DFT results

| crystal | symmetry | observed | theory | volume [Å³ per atom] |
|---|---|---|---|---|
| Pb₂Bi₂Te₂Se₃ | P3̄m1, trigonal | - | HSE06+D3 | 29.4 |
| LaCuO2 | Pnma | LaCuO2 (R-3m): volume 18.10 Å³/atom (diffraction) | r²SCAN | 16.3 |
| Th₃Sb₄ | I4̄3d, cubic | volume 29.51 Å³/atom (diffraction) | r²SCAN | 30.3 |
| Er₄Pt₃Ga | Pmm2, orthorhombic | - | r²SCAN | 21.6 |